Computed values

When a sheet of ScAsSe2Te is calculated with SevenNet-0 (machine-learned potential), the softest optical mode frequency at q = 0 (negative if unstable) is 30.35 cm-1.
When PdAu (space group R-3m) (+1% biaxial strain in the (0001) plane, other dimensions held) is calculated with GGA-PBE (remark: doubtful), the electronic density of states near the Fermi level (within about 0.2 eV) is 0.650 states/eV per atom.
We ran MACE-MPA-0 (machine-learned potential) on Fe2Ni (space group I4/mmm) and found that its formation energy from the elements is 0.0 eV atom⁻¹.
When a 2D sheet of TaMoSe2S2 is calculated with r²SCAN+rVV10 (remark: doubtful: it includes the strain energy of another functional's geometry), the formation energy from the elements is -0.9 eV atom⁻¹.
We ran GGA-PBE on Al5InWO12 (space group P1) (+0.5% biaxial strain in the (001) plane) and found that its conduction-band effective mass is 3.01 m_0.
We ran PET-OMat-S (machine-learned potential) on TiSi (space group Cmmm) (remark: without LO-TO splitting) and found that its highest optical phonon frequency at Γ is 368 cm-1.
When Sn3S5Se (space group P3m1) is calculated with PBE+D3(BJ), the conduction-band effective mass is 0.37 m_0.
We ran PET-OMAD-S (machine-learned potential) on ZrTi4N5 (space group Immm) (+1% biaxial strain in the (001) plane) and found that its cell volume per atom is 10 A^3/atom.
When rhombohedral Sb2Se3 (space group R-3m) is calculated with PBEsol+D3(BJ), the cell volume per atom is 25 A^3/atom. Experimentally, Sb2Se3 (Pnma) has a volume of 27.09 Å³/atom (diffraction).
We ran SevenNet-l3i5 (machine-learned potential) on Mg3ZnO4 (space group Cmmm) and found that its formation energy from the elements is -2.4 eV atom⁻¹.
When Er2CuAl3 (space group R-3m) is calculated with GGA-PBEsol, the electronic density of states near the Fermi level (within about 0.2 eV) is 4.925 states/eV per atom, the near-EF spin polarization is -89.45 % and the maximum atom-resolved spin moment is 2.463 μ_B.
When FeSi (space group P213) (on the lattice of RuSi) is calculated with GGA-PBE, the electronic density of states near the Fermi level (within about 0.2 eV) is 0.902 states/eV per atom, the near-EF spin polarization is -75.96 %, the shear modulus (VRH average) is 61.17 GPa, the modulus of elasticity (Hill average) is 138.7 GPa, the elastic stiffness c11 is 117.6 GPa and the elastic stiffness c12 is 35.97 GPa. Measurements on unstrained FeSi (P213) find a shear modulus of 116.5 GPa (ultrasonic interferometry with synchrotron X-rays), a Young's modulus of 310 GPa, a C11 of 346.3 GPa (single crystal, 6.5 K, ultrasonic pulse-echo) and a C12 of 112.9 GPa (single crystal, 292.8 K, ultrasonic pulse-echo).
When MgCdSe2 (space group P3m1) is calculated with vdW-DF2, the compression modulus is 40 GPa.
We ran GGA-PBEsol on Fe2PdNi (space group P3m1) (at 5 GPa) and found that its lattice parameter a is 2.563 Å, its length of lattice vector c is 8.320 Å, its crystal density is 9.708 g/cm^3, its mean nearest-neighbour (NN) spacing is 2.492 Å, its shortest center-to-vertex distance in the Pd coordination polyhedron is 2.563 Å and its longest center-to-vertex distance in the Pd coordination polyhedron is 2.623 Å.
When SbVC2 (space group R3m) is calculated with r²SCAN+rVV10, the cell volume per atom is 17 A^3/atom.
When Ta2ZrTiO8 (space group Pmm2) is calculated with MACE-MPA-0 (machine-learned potential), the formation energy from the elements is -2.9 eV atom⁻¹.
We ran B3PW91 on rock-salt KI and found that its calculated bandgap energy is 5.3 eV. Measurements on KI (Fm-3m) find a band gap of 6.3 eV.
When SrFeCO2 (space group P4/mmm) is calculated with GGA-PBEsol, the cell volume per atom is 12 A^3/atom.
We ran WC on SiGe2N4 (space group R3m) and found that its cell volume per atom is 10 A^3/atom.
When Mn10Ge3Si3 (space group P-62m) is calculated with GGA-PBE, the net magnetization is 1.6 μB/atom.
We ran PBE+D3(BJ) on In2SeS (space group P-6m2) (+1% biaxial strain in the (0001) plane) and found that its strain-induced change in total energy is 1.072 meV atom⁻¹ and its average in-plane stress (tensile positive) is 0.803 GPa.
We ran GGA-PBEsol on Mg3Zn2S5 (space group Immm) and found that its cell volume per atom is 17 A^3/atom.
We ran rev-vdW-DF2 on Ga3B3N4As2 (space group P-6m2) (on the lattice of Ga3B3N4P2) and found that its mean nearest-neighbour (NN) spacing is 1.860 Å and its mean distance between the arsenic site and the 3 closest atoms is 1.860 Å.
We ran GGA-PBEsol on Pd4GeTi (space group P-6m2) (on the lattice of Pd4GeSn) and found that its mean nearest-neighbour (NN) spacing is 2.597 Å and its mean distance between the titanium site and the 11 closest atoms is 2.770 Å.
When LaLuAl2O6 (space group P4/mmm) is calculated with HSE06@PBE, the calculated bandgap energy is 4.9 eV.
When L12 Cu3Ag (+2% biaxial strain in the (001) plane) is calculated with LDA (remark: doubtful), the electronic density of states near the Fermi level (within about 0.2 eV) is 0.274 states/eV per atom.
When Bi2Te3 (space group R-3m) (+1.2% biaxial strain in the (0001) plane) is calculated with PBE+D3(BJ), the softest optical mode frequency at q = 0 (negative if unstable) is 42.01 cm-1.
When NbMo3O8 (space group C222) is calculated with GGA-PBE, the net magnetization is 0.5 μB/atom.
When Na4SrSe2F2 (space group P4/mmm) (on the lattice of Na4SrTe2F2) is calculated with PBE+D3(BJ), the mean nearest-neighbour (NN) spacing is 2.600 Å and the average Se-site bond length (first coordination sphere) is 2.966 Å.
We ran r²SCAN on PdNi2 (space group P-3m1) (remark: doubtful: it includes the strain energy of another functional's geometry) and found that its formation energy from the elements is 0.1 eV atom⁻¹.
When a 2D sheet of Zr2SSe3 is calculated with HSE06, the EA is 4.9 eV.
When Zr4Nb2C3N3 (space group P3m1) is calculated with PET-OMat-S (machine-learned potential), the cell volume per atom is 12 A^3/atom.